FeOsB4 (Pmn21) by r2SCAN meta-GGA => volume 8 Å³/atom
Li3Se4SnTl (P-42m) by r2SCAN meta-GGA => volume 31 Å³/atom
RbNa2NiO2 (I4/mmm) by r2SCAN meta-GGA => density 3.65 g/cm³, energy above competing phases 21 meV/atom, cohesive energy 3.40 eV/atom
Ca3MoO6 (P21/c) by HSE06 hybrid DFT => calculated band gap 3.8 eV
Li7VN4 (I-42m), element: Li by r2SCAN meta-GGA => binding energy of the loosest Li atom 2.35 eV, voltage for the loosest Li atom 2.35 V, volume that the loosest Li atom takes up 0.3 Å³, change of the cell's net moment with one Li atom removed 1 μB
BSi3V5 (P63/mcm) by GGA-PBE => shear modulus 143 GPa, Young's modulus 348 GPa
Cu2O3Sr (Cmmm), u: 8.4, double counting: following, kelvin: 600 by PBEsol+DMFT at 600 K with U = 8.4 eV => magnetic ions' share of the states at the poorer edge of the gap by DMFT, taken as 0 if there is no gap or a wide band sets it 67 %
Mn2NiSn (F-43m) by r2SCAN+rVV10 => largest atomic moment 3.81 μB, magnetisation 0.06 T, size of the spin polarisation at Fermi level 5 %, lead of parallel spins over the best other order -242 meV per magnetic atom; vs measured: Mn2NiSn (alloy, Fm-3m): saturation moment per atom 0.7 μB (3 K, SQUID M(H) extrapolated from 7 T to zero field)
I6Rb2Tc (Fm-3m) by r2SCAN meta-GGA => largest atomic moment 2.38 μB, magnetisation 0.00 T, lead of parallel spins over the best other order -12 meV per magnetic atom
Mn3NiPt2Sb3 (Imm2) by r2SCAN meta-GGA => calculated band gap 0.0 eV
Al2CaO6Si (Cc) by r2SCAN meta-GGA => density 3.44 g/cm³, energy above competing phases 56 meV/atom, cohesive energy 6.35 eV/atom; vs measured: Al2CaO6Si (diopside type, C2/c): density 3.435 g/cm³ (298 K, X-ray)
Ta8W3Re5S2 (P4mm) by r2SCAN+rVV10 => volume 16 Å³/atom